Crystal & Space group & Case & experiment & Method & Remark & Result \\
\hline
OZn & No. 194 & - & OZn (wurtzite, P63mc): band gap 3.37 eV (bulk) & HSE06@PBE & - & calculated Eg^dir 2.380 eV \\
GaAl5P2Sb4 & Cm & +4.5% uniaxial strain along [010] & - & DFT-PBEsol & - & lattice constant a 15.33 angstrom; cell length b 4.367 angstrom; cell length c 9.903 angstrom; ρ_calc 3.935 g/cm^3; average nearest-neighbour interatomic distance 2.528 angstrom; minimum distance from Al to its nearest neighbors 2.445 angstrom \\
HfSi₄Ti₂Zr & No. 47 & - & - & DFT-r2SCAN & - & density of states N(E) averaged over approximately EF ± 0.2 eV 0.489 states/eV per atom \\
rhombohedral BaO₃Ti & - & - & BaO3Ti (P4mm): band gap 3.2 eV (undoped) & GW (G0W0@PBE) & - & calculated Eg 4.26 eV \\
corundum-type Ti2O3 & R-3c & - & volume 10.44 Å³/atom (diffraction) & DFT-PBE & - & volume per atom 10.5 Å³/atom \\
Ba₂O₆SnZr & No. 123 & - & - & MACE-MPA-0 (machine-learned potential) & - & K0 141 GPa \\
PbTaTe₃ & No. 194 & - & - & DFT-PBEsol & - & enthalpy of formation -0.08 eV/atom \\
InB5P6 & Amm2 & - & - & rev-vdW-DF2 & - & density of states N(E) averaged over approximately EF ± 0.4 eV 0.090 states/eV per atom \\
In2PAs & P-4m2 & +1.5% uniaxial strain along [001] & - & DFT-PBEsol & - & strain energy 0.955 meV atom⁻¹; uniaxial stress (tension positive) 0.769 GPa \\
ordered Sn₀.₈₇₅Si₀.₁₂₅ & No. 8 & - & - & LAK & doubtful & density of states N(E) averaged over approximately EF ± 0.2 eV 0.025 states/eV per atom \\
N₂WZr & No. 123 & pressure: 4.5 GPa & - & LAK & - & density of states N(E) averaged over approximately EF ± 0.2 eV 0.472 states/eV per atom; ⟨vF⟩ 6.330 10⁵ m/s \\
CdLi₂Mn₃O₈ & No. 166 & - & - & DFT-PBE & - & enthalpy of formation -1.74 eV/atom \\
KNi₂P₄ & No. 70 & - & - & DFT-PBE & - & highest spin moment of any atom 0.000 Bohr magnetons \\
HfNb & No. 12 & - & - & MACE-MPA-0 (machine-learned potential) & - & enthalpy of formation 0.04 eV/atom \\
HgSeSn₂Te₂ & No. 164 & - & - & PET-MAD-S 1.6 (machine-learned potential) & - & volume per atom 29.4 Å³/atom \\
ScInGa2O6 & R3 & - & - & PW91 & doubtful & direction-averaged hole mass mh (harmonic mean) 1.981 m₀ \\
ordered Ga₀.₈Al₀.₂Bi & No. 82 & - & - & DFT-PBEsol & doubtful & density of states N(E) averaged over approximately EF ± 0.2 eV 0.066 states/eV per atom \\
Ga₆N₅P & No. 157 & biaxially strained by +1% in the (0001) plane & - & DFT-r2SCAN & - & mean electronic dielectric constant ε∞ 6.467 \\
AlFeLa₂O₆ & No. 225 & pressure: 12 GPa & - & SevenNet-l3i5 (machine-learned potential) & - & volume per atom 10.9 Å³/atom \\
CoCu & P-6m2 & - & - & LAK & - & net spin moment 0.90 μB/atom \\
BaO₆Ru₂Sr & No. 38 & biaxially strained by +0.5% in the (010) plane & - & DFT-PBEsol & - & longest Ru–neighbour distance in the first coordination sphere 2.040 angstrom; lattice strain Δd/d0 of the (010) planes -0.218 % \\
NNbTa & No. 8 & +1.6% (001) biaxial strain, out-of-plane dimension fixed & - & DFT (LDA) & - & density of states N(E) averaged over approximately EF ± 0.2 eV 0.395 states/eV per atom \\
simple cubic As & - & - & As (R-3m): volume 21.33 Å³/atom (78 K, diffraction) & PBE+D3(BJ) & - & volume per atom 19.7 Å³/atom \\
Rb2NaInF6 & Fm-3m & - & - & rSCAN & - & CBM effective mass 0.58 m₀ \\
Si₅Sn & No. 44 & pressure: 1 GPa & - & GFN1-xTB (tight binding) & without LO-TO splitting & maximum zone-center phonon frequency (no LO-TO splitting) 489 1/cm \\
O₄PbTi & No. 65 & +2.4% (001) biaxial strain, out-of-plane dimension fixed & - & DFT (LDA) & - & direction-averaged hole mass mh (harmonic mean) 1.842 m₀; strain energy 15.01 meV atom⁻¹; average in-plane normal stress (+ tensile, − compressive) 8.382 GPa \\
Ta2NbP3 & Pmc21 & - & - & DFT (LDA) & - & density of states N(E) averaged over approximately EF ± 0.4 eV 0.471 states/eV per atom \\
Y3LiAg2Mg3 & Amm2 & - & - & DFT-r2SCAN & - & calculated Eg 0.00 eV \\
BaNb₂O₆Sr & No. 123 & pressure: 3 GPa & - & DFT-PBE & - & lattice constant a 5.767 angstrom; cell length c 4.059 angstrom; ρ_calc 6.232 g/cm^3; average nearest-neighbour interatomic distance 2.201 angstrom; average Nb-site bond length (6 nearest neighbors) 2.036 angstrom \\
wurtzite InN & - & biaxially strained by +2% in the (0001) plane & unstrained InN (P63mc): band gap 0.7 eV (approximate) & HSEsol & doubtful: the step to a band edge, which was taken from another method's bands, may not hold here & calculated Eg^dir 0.529 eV \\
CPTaW & No. 156 & - & - & DFT-PBE & - & enthalpy of formation 0.13 eV/atom \\
O₆SiSnW & No. 146 & - & - & rev-vdW-DF2 & - & calculated Eg^dir 1.733 eV \\